First-principles data

## Rb$_{2}$TeCl$_{2}$Br$_{4}$ [#87]
r2SCAN meta-GGA results
remark: without LO-TO splitting
highest-frequency Γ mode without LO–TO splitting: 260 cm-1

## ZnSiN$_{2}$ [#166]
DD-r2SCANH results
theoretical band-gap energy: 4.0 eV

## NaInS$_{2}$ [#164]
r2SCAN meta-GGA results
theoretical band-gap energy: 2.5 eV
experiment: NaInS2 (R-3m): band gap 2.3 eV

## YTiPtPd [F-43m]
MACE-MPA-0 (machine-learned potential) results
E$_{form}$: -0.7 eV/atom

## L12 Pd3Sn [Pm-3m], +1.5% biaxial strain in the (111) plane
HSE06 hybrid DFT results
strain-induced change in total energy: 6.716 meV atom⁻¹
average in-plane stress (tensile positive): 3.968 GPa

## CaAuGa$_{6}$ [#123]
r2SCAN meta-GGA results
E$_{form}$: -0.3 eV/atom

## CaBeZn2O4 [I-42m]
DFT (PBEsol) results
theoretical band-gap energy: 2.2 eV

## hexagonal CdTe, under an applied pressure of 4 GPa
PET-OMAD-S (machine-learned potential) results
volume: 32 Å³ per atom
experiment: CdTe (F-43m) at ambient pressure: volume 34.01 Å³/atom (diffraction)

## Hf$_{6}$CuAg$_{5}$ [#35]
v2-sregTM results
theoretical band-gap energy: 0.0 eV

## Ag$_{2}$HgSiOTe$_{3}$ [#8]
MACE-MPA-0 (machine-learned potential) results
G$_{VRH}$: 10.00 GPa
isotropic Young's modulus in the Voigt–Reuss–Hill (VRH) scheme: 26.95 GPa
Voigt-Reuss-Hill Poisson ratio ν$_{VRH}$: 0.347
polycrystalline P-wave velocity: 2.691 km s⁻¹
polycrystalline transverse sound velocity: 1.304 km s⁻¹
Debye temperature from elastic constants: 140.8 K

## CsRbLi2I4 [Imm2], -2% biaxial strain in the (100) plane
r2SCAN meta-GGA results
strain-induced change in total energy: 2.475 meV atom⁻¹
average in-plane stress (tensile positive): -0.483 GPa

## ordered TiTa$_{0.5}$Nb$_{0.5}$C$_{2}$ [#25]
DFT (PBEsol) results
density of electronic states g(E) within roughly 0.2 eV on either side of the Fermi level: 0.299 states/eV per atom
G$_{VRH}$: 220.1 GPa
isotropic Young's modulus in the Voigt–Reuss–Hill (VRH) scheme: 530.3 GPa
Voigt-Reuss-Hill Poisson ratio ν$_{VRH}$: 0.205
polycrystalline P-wave velocity: 8.459 km s⁻¹
polycrystalline transverse sound velocity: 5.154 km s⁻¹

## MgGeP$_{2}$ [#115], -1% [100] uniaxial strain
r2SCAN meta-GGA results
lowest Γ-point phonon frequency excluding acoustic modes (imaginary reported as negative): 106.3 cm-1

## Rb$_{2}$PbZnF$_{6}$ [#225], under an applied pressure of 2.5 GPa
HSE06+BSE results
lowest direct exciton binding energy: 1.153 eV
lowest optically allowed excitonic transition energy: 5.219 eV
real part of the complex refractive index at 589 nm with excitonic effects: 1.713

## YInO3 [Pnma], +3% biaxial strain in the (001) plane
HSE06 hybrid DFT results
first-shell In bond distance (max.): 2.270 angstrom
lattice strain Δd/d$_{0}$ of the (001) planes: -2.672 %

## Sn$_{2}$Pb$_{5}$Si [#160]
DFT (PBEsol) results
volume: 37 Å³ per atom

## Li$_{2}$LaAlO$_{4}$ [#121]
DFT (PBEsol) results
elastic tensor component C$_{13}$: 85.08 GPa
elastic tensor component C$_{33}$: 143.7 GPa
elastic tensor component C$_{44}$: 51.46 GPa
Voigt-Reuss-Hill Poisson ratio ν$_{VRH}$: 0.305
polycrystalline P-wave velocity: 6.550 km s⁻¹
polycrystalline transverse sound velocity: 3.469 km s⁻¹

## ZrSSe [#186]
HSE06+D3 results
volume: 25 Å³ per atom

## ZrPtNiGa [#187]
DFT (PBEsol) results
resistivity ρ at 300 K: 26 uOhm cm

## CaYZn2Ge2 [P-3m1]
DFT (PBEsol) results
volume: 20 Å³ per atom

## AuBO$_{2}$ [#15]
r2SCAN+D3(BJ) results
hole conductivity effective mass (directional harmonic mean): 1.736 m_0

## RbScTe2 [R-3m], +1% uniaxial strain along [1-100]
r2SCAN meta-GGA results
ε(0): 14

## ordered As$_{0.5}$P$_{0.5}$Bi$_{2}$ [#8]
HSE06+D3(BJ) results
theoretical band-gap energy: 0.0 eV

## BCl2CsO3Zn2 [#155], -1.5% biaxial strain in the (0001) plane, other dimensions held
r2SCAN meta-GGA results
lowest Γ-point phonon frequency excluding acoustic modes (imaginary reported as negative): 29.67 cm-1